cubic CsHgCl3 / MACE-MPA-0 (machine-learned potential) / volume per atom: 31.6 Å³/atom [measured: volume = 32.20 Å³/atom (diffraction)]
CsY5S8 (space group No. 12) / PBEsol / volume per atom: 26.4 Å³/atom
Ni5Ag3In4 (space group P3m1), +1.5% uniaxial strain along [11-20] / PBEsol / volume per atom: 15.1 Å³/atom
naphthalene (C10H8), 1 GPa / HSE06+D3 / volume per atom: 8.8 Å³/atom [measured: C10H8 (P21/c) at ambient pressure: volume = 9.51 Å³/atom (293 K, diffraction)]
Sc4Ir3 (space group No. 166), -0.5% [11-20] uniaxial strain / PBEsol / volume per atom: 18.1 Å³/atom
TiMnTe4 (space group No. 12), 6 GPa / r2SCAN+rVV10 / volume per atom: 24.0 Å³/atom
FeCo2Se4 (space group No. 12) / SevenNet-l3i5 (machine-learned potential) / volume per atom: 16.7 Å³/atom
CTe2 (space group Pbcn), at 2 GPa / r2SCAN+D3(BJ) / volume per atom: 29.1 Å³/atom